First-principles data

Within PBEsol, rhombohedral ordered In1.5Al0.5O3 in R3 (remark: doubtful: it includes the strain energy of another functional's geometry) is found to have a formation enthalpy of -1.9 eV atom⁻¹. Within LDA, spinel Cr2FeO4 (remark: doubtful: it includes the strain energy of another functional's geometry) is found to have a formation enthalpy of -2.0 eV atom⁻¹. As measured, Cr2FeO4 (Fd-3m) has a formation enthalpy of -1454 kJ/mol (cubic). hexagonal AsBe2K2Sb in P-6m2 was studied in PET-OMAD-S (machine-learned potential), where its formation enthalpy equals -0.3 eV atom⁻¹. PbSnSSe in Amm2 was studied in rev-vdW-DF2, where its formation enthalpy equals -0.5 eV atom⁻¹. trigonal C2NbSi in P3m1 was studied in r²SCAN, where its formation enthalpy equals -0.1 eV atom⁻¹. Within PBE, LaCrO2S in P4/mmm (remark: not the ground state) is found to have a formation enthalpy of -2.0 eV atom⁻¹. tetragonal Ba2GaLiO4 in P4/mmm was studied in PBEsol, where its formation enthalpy equals -2.2 eV atom⁻¹. cubic Cl6K2Ta in Fm-3m was studied in SCAN (remark: doubtful: it includes the strain energy of another functional's geometry), where its formation enthalpy equals -1.8 eV atom⁻¹. In experiments on it, the formation enthalpy is -1684 kJ/mol (powder, 298.15 K, National Bureau of Standards evaluation of thermochemical measurements). Within PBE+D3(BJ), trigonal ordered Hg0.5Zn0.5Se in P3m1 (remark: doubtful: it includes the strain energy of another functional's geometry) is found to have a formation enthalpy of -0.4 eV atom⁻¹. Within PBE, LuTe2 in P4/nmm (remark: doubtful: it includes the strain energy of another functional's geometry) is found to have a formation enthalpy of -1.0 eV atom⁻¹. Within PBE, TiTaSi2 in Pmmm is found to have a formation enthalpy of -0.4 eV atom⁻¹. trigonal HfMoN2 in P-3m1 was studied in revTPSS (remark: doubtful: it includes the strain energy of another functional's geometry), where its formation enthalpy equals -0.9 eV atom⁻¹. Within PBE, trigonal ordered Cs0.5Li1.5S in P-3m1 is found to have a formation enthalpy of -1.0 eV atom⁻¹. Within MACE-MPA-0 (machine-learned potential), tetragonal NiSi2Ti in P4/mmm is found to have a formation enthalpy of -0.5 eV atom⁻¹. Within LDA, tetragonal CaSi2 is found to have a formation enthalpy of -0.5 eV atom⁻¹. When CaSi2 (R-3m) is measured, the formation enthalpy is -151.04 kJ/mol. Pb3Si3N8 in R3 was studied in SevenNet-l3i5 (machine-learned potential), where its formation enthalpy equals 0.2 eV atom⁻¹.